Comparing methods with experiment: lattice constant c

delafossite LuAgO2: calculated: hybrid DFT (HSE06) 18.66 Å; DFT (r2SCAN) 18.71 Å; DFT (PBEsol) 18.5 Å | lab: 18.588 Å (powder XRD)
SrGaSnH (P3m1): calculated: DFT (PBEsol) 5.017 Å; DFT (PBE) 5.181 Å; DFT (r2SCAN) 5.164 Å | lab: 5.191 Å (diffraction)
EuAg5 (P6/mmm): calculated: DFT (PBE) 4.694 Å; DFT (PBEsol) 4.58 Å | lab: 4.644 Å (diffraction)
HfFeGe (P-62m): calculated: DFT (PBEsol) 3.676 Å; DFT (PBE) 3.576 Å | lab: 3.733 Å (Guinier powder X-ray diffraction)